r2SCAN+rVV10 predicts that LiAlSiTe<sub>4</sub> [I-4] has a volume per atom of 30 Å³/atom.
r2SCAN meta-GGA predicts that W<sub>3</sub>IrC<sub>2</sub> [P-6m2] has a volume per atom of 12 Å³/atom.
r2SCAN+rVV10 predicts that ordered InAs<sub>0.75</sub>P<sub>0.25</sub> [P-43m] has a volume per atom of 27 Å³/atom.
r2SCAN meta-GGA predicts that YHf<sub>2</sub>NbC<sub>2</sub>N<sub>2</sub> [R-3m] has a volume per atom of 12 Å³/atom.
r2SCAN+rVV10 gives LiAl2O2N [Cmc21] a volume per atom of 10 Å³/atom.
r2SCAN meta-GGA predicts that tantalum oxyphosphate [P2<sub>1</sub>2<sub>1</sub>2<sub>1</sub>] has a volume per atom of 14 Å³/atom. In the lab, TaO(PO4) (P21/c) shows a volume of 14.08 Å³/atom (diffraction).
r2SCAN meta-GGA predicts that KZr<sub>2</sub>AsN<sub>2</sub> [P-3m1] has a volume per atom of 17 Å³/atom.
r2SCAN+rVV10 gives Ge<sub>2</sub>NbOF<sub>7</sub> [Pc] a volume per atom of 17 Å³/atom.
GGA-PBEsol predicts that Mg3Ag8Be [Amm2] has a volume per atom of 16 Å³/atom.
r2SCAN+rVV10 predicts that Zn<sub>3</sub>SbTe<sub>2</sub> [Imm2] has a volume per atom of 28 Å³/atom.
r2SCAN meta-GGA gives Y6Pd16In7 [Fm-3m] a volume per atom of 19 Å³/atom.
r2SCAN meta-GGA predicts that K<sub>3</sub>Sc<sub>3</sub>PoSe<sub>5</sub> [P2<sub>1</sub>/m] has a volume per atom of 27 Å³/atom.